Task: estimate the r²SCAN+D3(BJ) result for Ti2Sn3S5Se5 [#8] (+1.5% biaxial strain parallel to (001)).
Answer: volume 23.7 Å³ per atom

Task: estimate the PBEsol result for ordered Sn0.4Ge0.6S0.2Se0.8 [#160].
Answer: volume 23.1 Å³ per atom

Task: estimate the PBEsol result for ScInPbCl6 [#149].
Answer: volume 30.7 Å³ per atom

Q: What does PBEsol give for IrCu4Ag4 [#139]?
A: The volume is 14.1 Å³ per atom.

Q: What does PBEsol give for CaSeO3 [P21/c] (-0.75% biaxial strain in the (010) plane)?
A: The volume is 13.9 Å³ per atom.

Task: estimate the r²SCAN result for Sc2SbS [R-3m].
Answer: volume 21.3 Å³ per atom

Task: estimate the rVV10 result for SnSSe [Ima2] (Ima2 order with 57% unlike pairs).
Answer: volume 31.2 Å³ per atom

Q: What does LAK give for PbMg2Cl6 [#162]?
A: The volume is 25.3 Å³ per atom.

Task: estimate the PBEsol result for LaYFe2CGe2 [#8] (uniaxial strain ∥ [100]: +1%).
Answer: volume 16.8 Å³ per atom

Q: What does r²SCAN give for Nb2MoRu [#123]?
A: The volume is 16.3 Å³ per atom.

Task: estimate the vdW-DF-cx result for TaPtSi [#63].
Answer: volume 15.3 Å³ per atom

Task: estimate the r²SCAN result for TaV2 [#65] (uniaxial strain ∥ [100]: +1.6%).
Answer: volume 15.0 Å³ per atom
Experiment gives unstrained TaV2 (Fd-3m) a volume of 15.29 Å³/atom (diffraction).